N (C2/c), under an applied pressure of 6 GPa / HISS / theoretical electronic band gap 9.76 eV [measured: N2 (Pa-3): optical gap = 8.5 eV (film, 6 K, VUV absorption)]
InNbO4 (Cmmm) / Hartree-Fock / theoretical electronic band gap 12.30 eV
In2Ga2PAs3 (Fmm2) / DFT (LDA) (remark: doubtful: the result may owe much to the strain of another method's geometry) / theoretical electronic band gap 0.00 eV
PdRu7Si4 (I-42m), constrained to the PdPt7Si4 lattice / HSE12 / theoretical electronic band gap 0.00 eV
Ge3Sn (P-4m2) / hybrid DFT (HSE06) / theoretical electronic band gap 0.00 eV
rock-salt ScS (Fm-3m), +1.2% uniaxial strain along [110] / DFT (LDA) / theoretical electronic band gap 0.00 eV [measured: unstrained ScS (Fm-3m): band gap = 0 eV (a metal, no gap)]
IrN2 (P21/c), -1.5% uniaxial strain parallel to [100] / hybrid DFT (HSE06) / theoretical electronic band gap 1.16 eV
Cd3Be3S2Se4 (P3m1) / hybrid DFT (HSE06) / theoretical electronic band gap 2.07 eV
kesterite Cu2ZnSnS4 / HSE12s / theoretical electronic band gap 1.74 eV
NbPtMo2Se8 (Pmm2) / HSE06+D3(BJ) / theoretical electronic band gap 0.00 eV
ZrNb2C2 (Immm) / HSEsol+SOC / theoretical electronic band gap 0.00 eV
Al5P2AsBi2 (I-4m2), constrained to the Al5P2AsSb2 lattice / GW (G0W0 from r2SCAN) / theoretical electronic band gap 1.06 eV